Calculated properties

When V_{Sb}⁰ (4-fold site) in tetragonal Mg4RbSb3 [P4/mmm] (32-atom cell) is calculated with TASK (remark: doubtful), the net spin moment of the cell is 0.992 μB.
When As_{Te} in hexagonal GaInSTe [P-6m2] (1 in 8) is calculated with MACE-MPA-0+D3(BJ) (machine-learned potential), the substitution energy is 0.79 eV.
When monoclinic C3Nb2V2 [C2/m] is calculated with vdW-DF2, the computed band gap is 0.00 eV.
We ran HSE06 on the (11-20) surface of Sc4SnBiN2 [P-6m2] (5.0 Å film) and found that its work function is 3.42 eV.
When V_{Zr}⁰ (4-fold site) in tetragonal O8PbZr3 [I-42m] (24-atom cell) is calculated with HSE06, the mean outward shift of the defect site's first shell of neighbours is 0.071 Å and the largest shift of a host atom is 0.331 Å.
We ran r2SCAN on tetragonal EuGe4In2Ir4 [I-42m] (remark: doubtful: so small a gap may close between the k-points) and found that its computed band gap is 0.08 eV. In the lab, it shows a band gap of 0.26 eV (optical).
When V_{N}⁰ (next to 3 In and 3 Sc) in rhombohedral AlIn2N4Sc [R-3m] (32-atom cell) is calculated with r2SCAN, the net spin moment of the cell is 0.997 μB and the largest spin moment on one atom is 0.161 μB.
We ran r2SCAN on V_{Ge}⁰ (next to 4 Sn) in tetragonal Ge3SiSn2 [I-4m2] (30-atom cell, from the pure elements) and found that its defect formation energy is 1.43 eV.